Calculated properties

PBE+D3(BJ) run on CuInNCl in R3m finished: lattice constant a = 3.474 Å, lattice constant c = 17.72 Å, density = 6.129 g/cm³, mean distance to the nearest neighbour = 2.319 Å
DFT-LDA run on AlGaO3 in R3c, (0001) plane strained biaxially by +2.4% finished: lattice constant a = 4.967 Å, lattice constant c = 12.89 Å, density = 5.234 g/cm³, mean distance to the nearest neighbour = 1.898 Å, shortest distance from Ga to its first shell of neighbours = 1.927 Å, longest distance from Ga to its first shell of neighbours = 2.094 Å
PBE+D3(BJ) run on Mo2S3Se in P-3m1, (0001) plane strained biaxially by +1% finished: lattice constant a = 3.211 Å, lattice constant c = 24.40 Å, density = 5.596 g/cm³, mean distance to the nearest neighbour = 2.428 Å, shortest distance from Mo to its first shell of neighbours = 2.404 Å, longest distance from Mo to its first shell of neighbours = 2.523 Å
GGA-PBE run on CaMgF4 in P4/mmm finished: lattice constant a = 3.704 Å, lattice constant c = 5.317 Å, density = 3.196 g/cm³, mean distance to the nearest neighbour = 2.245 Å, shortest distance from Mg to its first shell of neighbours = 2.227 Å, longest distance from Mg to its first shell of neighbours = 2.227 Å
r²SCAN+D3(BJ) run on Se in Pmma, -1.5% biaxial strain in the (001) plane finished: lattice constant a = 8.159 Å, lattice constant b = 2.660 Å, lattice constant c = 4.290 Å, density = 5.635 g/cm³, mean distance to the nearest neighbour = 2.611 Å, shortest distance from Se to its first shell of neighbours = 2.611 Å [expt.: unstrained Se (hexagonal chains, P3121): density 4.81 g/cm³ (298 K)]
PBE+D3(BJ) run on In2TeSe in R3m finished: lattice constant a = 4.171 Å, lattice constant c = 25.30 Å, density = 5.701 g/cm³, mean distance to the nearest neighbour = 2.747 Å
GGA-PBEsol run on RuCoCu4Al6 in P2/m finished: lattice constant a = 4.897 Å, lattice constant b = 4.702 Å, lattice constant c = 7.057 Å, density = 5.891 g/cm³, mean distance to the nearest neighbour = 2.472 Å, β of the conventional cell = 91.90 °
GGA-PBEsol run on MgSn2Cd2S5 in Imm2, +0.8% biaxial strain in the (010) plane finished: lattice constant a = 3.904 Å, lattice constant b = 5.508 Å, lattice constant c = 19.66 Å, density = 5.082 g/cm³, mean distance to the nearest neighbour = 2.712 Å, shortest distance from S to its first shell of neighbours = 2.600 Å
GGA-PBE run on SnSiO4 in C2, -1% [001] uniaxial strain finished: lattice constant a = 5.302 Å, lattice constant b = 9.445 Å, lattice constant c = 8.906 Å, density = 3.139 g/cm³, mean distance to the nearest neighbour = 1.708 Å, shortest distance from Si to its first shell of neighbours = 1.622 Å
GGA-PBE run on WMoCuAl5 in P4/mmm, (110) plane strained biaxially by -3% finished: lattice constant a = 3.741 Å, lattice constant c = 8.043 Å, density = 7.061 g/cm³, mean distance to the nearest neighbour = 2.591 Å, shortest distance from W to its first shell of neighbours = 2.591 Å, longest distance from W to its first shell of neighbours = 2.698 Å
GGA-PBE run on PdTeSe in C2/m, -1.5% [010] uniaxial strain finished: lattice constant a = 12.09 Å, lattice constant b = 3.894 Å, lattice constant c = 6.902 Å, density = 7.640 g/cm³, mean distance to the nearest neighbour = 2.609 Å, shortest distance from Pd to its first shell of neighbours = 2.568 Å
GGA-PBE run on VNbN2 in P-6m2 finished: lattice constant a = 2.893 Å, lattice constant c = 5.361 Å, density = 7.343 g/cm³, mean distance to the nearest neighbour = 2.120 Å, shortest distance from N to its first shell of neighbours = 2.097 Å, longest distance from N to its first shell of neighbours = 2.188 Å
GGA-PBEsol run on Y2Sc3N5 in C2/m, -1.6% [100] uniaxial strain finished: lattice constant a = 10.70 Å, lattice constant b = 3.282 Å, lattice constant c = 8.021 Å, density = 5.153 g/cm³, mean distance to the nearest neighbour = 2.262 Å, shortest distance from N to its first shell of neighbours = 2.238 Å
GGA-PBEsol run on beta-germanium nitride in P63/m, +1.5% [0001] uniaxial strain finished: lattice constant a = 8.067 Å, lattice constant c = 3.144 Å, density = 5.133 g/cm³, mean distance to the nearest neighbour = 1.850 Å, shortest distance from Ge to its first shell of neighbours = 1.843 Å, longest distance from Ge to its first shell of neighbours = 1.859 Å [expt.: unstrained Ge3N4 (P63/m): a = 8.038, c = 3.074 Å (powder); unstrained Ge3N4 (hexagonal): density 5.25 g/cm³ (powder, 298 K)]
GGA-PBEsol run on Hf3Al3C5 in P63/mmc finished: lattice constant a = 3.308 Å, lattice constant c = 27.26 Å, density = 8.700 g/cm³, mean distance to the nearest neighbour = 2.121 Å
GGA-PBEsol run on vanadium monoselenide in Cmcm finished: lattice constant a = 3.781 Å, lattice constant b = 5.962 Å, lattice constant c = 5.936 Å, density = 6.449 g/cm³, mean distance to the nearest neighbour = 2.552 Å